Task: estimate the DD-RSH-CAM result for NaBSiS4 (space group I-4, no. 82).
Answer: calculated band gap 5.2 eV

Q: What does HSE06 give for Ti2N2O (space group I4/mmm, no. 139)?
A: The calculated band gap is 1.7 eV.

Task: estimate the optB88-vdW result for WAlSe2S2 (space group Cmmm).
Answer: calculated band gap 0.0 eV

Q: What does DD-RSH-CAM+SOC give for the lutetium aluminum oxide LuAlO3 (space group P21/m, no. 11)?
A: The calculated band gap is 7.5 eV.

Q: What does LDA give for alpha-NaCoO2?
A: The calculated band gap is 0.8 eV.

Q: What does LAK give for the ruthenium aluminum germanide Ru4AlGe3 (space group Im-3m, no. 229)?
A: The calculated band gap is 0.0 eV.

Q: What does r2SCAN+SOC give for the W-Mo compound WMo2 (space group Cmme, no. 67)?
A: The calculated band gap is 0.0 eV.

Q: What does HSE06 give for the rubidium iridium arsenide RbIr2As2 (space group I4/mmm, no. 139)?
A: The calculated band gap is 0.0 eV.

Task: estimate the LDA result for Sr4SSe3 (space group P4/mmm, no. 123).
Answer: calculated band gap 1.9 eV

Task: estimate the r2SCAN result for the indium gallium aluminum phosphide In3Ga3Al2P8 (space group R3m, no. 160).
Answer: calculated band gap 1.3 eV

Q: What does MN12-SX give for tetragonal SiS2 (+1% [100] uniaxial strain)?
A: The calculated band gap is 4.2 eV.

Q: What does HSE06 give for MgHfSiO5 (space group Cc, no. 9) (pressurized to 4 GPa)?
A: The calculated band gap is 6.3 eV.

Task: estimate the TASK result for ZrSn2S2Se4 (space group P3m1, no. 156).
Answer: calculated band gap 1.2 eV

Q: What does PBEsol give for the tungsten carbide W4C3 (space group I4/mmm, no. 139)?
A: The calculated band gap is 0.0 eV.

Task: estimate the HISS result for the W-Mo compound W3Mo (space group Cmmm, no. 65).
Answer: calculated band gap 0.0 eV

Task: estimate the HSE06 result for the Sc-Au-Cu compound ScAuCu (space group Cmcm, no. 63) (using the ScNiCu cell parameters).
Answer: calculated band gap 0.0 eV

Q: What does PBEsol+D3 give for Ag2In2Se3Te (space group C2, no. 5) (remark: doubtful: the gap is so narrow that the bands may be crossed or inverted)?
A: The calculated band gap is 0.1 eV.

Q: What does HSE06 give for W3NbC2Si2 (space group P3m1)?
A: The calculated band gap is 0.0 eV.

In the lab, YVO4 (zircon, I41/amd) shows a band gap of 3.8 eV (single crystal, optical absorption and reflectance).
Task: estimate the HSE06 result for scheelite-type YVO4.
Answer: calculated band gap 4.4 eV

Task: estimate the HSE06 result for KInAg2F4 (space group Pm).
Answer: calculated band gap 0.0 eV

Task: estimate the HSE06 result for the Hf-Mn-Ga compound Hf2Mn3Ga (space group R-3m, no. 166).
Answer: calculated band gap 0.0 eV

Task: estimate the HSE06 result for GeN3Cl (space group P21/m).
Answer: calculated band gap 3.9 eV

Task: estimate the optB88-vdW+SOC result for the Zr-Co-Ir-In compound Zr2CoIr3In2 (space group C222, no. 21).
Answer: calculated band gap 0.0 eV

When SiO2 (P3221) is measured, the band gap is 9.0 eV (quartz, approximate).
Task: estimate the N12-SX result for quartz (SiO2) (space group P3221, no. 154).
Answer: calculated band gap 8.1 eV

Q: What does HSE06 give for Pb3CdSSe3 (space group Imm2, no. 44) (under biaxial strain of +1% in the (001) plane)?
A: The calculated band gap is 1.4 eV.

Task: estimate the MS2 result for Pb3CdSTe3 (space group R3m, no. 160).
Answer: calculated band gap 0.6 eV

Task: estimate the HISS+SOC result for Hf4Al2CB (space group P-3m1, no. 164).
Answer: calculated band gap 0.0 eV

Task: estimate the r2SCAN result for BaLaCuS2Te (space group Cmcm).
Answer: calculated band gap 1.2 eV

Q: What does LDA give for Sn2TiS3Se3 (space group P3m1, no. 156) (pressurized to 1 GPa)?
A: The calculated band gap is 0.0 eV.

Task: estimate the HSE06 result for GaAl2N2P (space group Cm) (-1.2% biaxial strain in the (100) plane).
Answer: calculated band gap 0.7 eV

Task: estimate the HSE06 result for the zirconium tantalum carbide ZrTa2C (space group Cmmm, no. 65) ((001) plane strained biaxially by +2%, remaining dimensions unchanged).
Answer: calculated band gap 0.0 eV

Measurements on unstrained InSe (rhombohedral, R3m) find a band gap of 1.32 eV (indirect).
Task: estimate the r2SCAN+D3(BJ) result for γ-InSe (space group R3m, no. 160) (sheared by +3% between the [1-100] and [0001] axes).
Answer: calculated band gap 0.8 eV